Computed values

r2SCAN+D3 predicts that cristobalite-like BPO4 has a static dielectric constant of 4.8. LC-ωPBE predicts that chalcopyrite CuInTe2 (geometry: r2SCAN-rVV10) has a theoretical band gap of 5.23 eV. Measurements on it find a band gap of 0.98 eV. optB86b-vdW gives Cs3As (space group P63cm) a lattice constant a of 10.662 Å and a lattice constant c of 11.104 Å. Measurements on it find a = 10.783, c = 11.147 Å (293 K, diffraction). r2SCAN0 predicts that BaV2O6·H2O (space group P212121) has a theoretical band gap of 5.97 eV.